Simulation summary

compound  space group  expt.  theory  V/N [Å^3/atom]
TiAl  R-3m  -  DFT (LDA)  15.9
rock-salt LuTe  -  volume 26.48 Å³/atom (diffraction)  PET-OMAD-S (machine-learned potential)  27.1